With HSE, we obtain for chalcopyrite magnesium silicon arsenide [#122] a calculated lowest direct bandgap of 1.76 eV and a calculated E_gap with SO coupling of 1.72 eV. In experiments on MgSiAs2 (I-42d), the band gap is 1.83 eV. With HSE, we obtain for Y9U5O28 (yttrium uranium oxide) [#2] a calculated lowest direct bandgap of 2.42 eV, a density of 7.78 g/cc and an energy relative to competing phases of -1 meV/atom.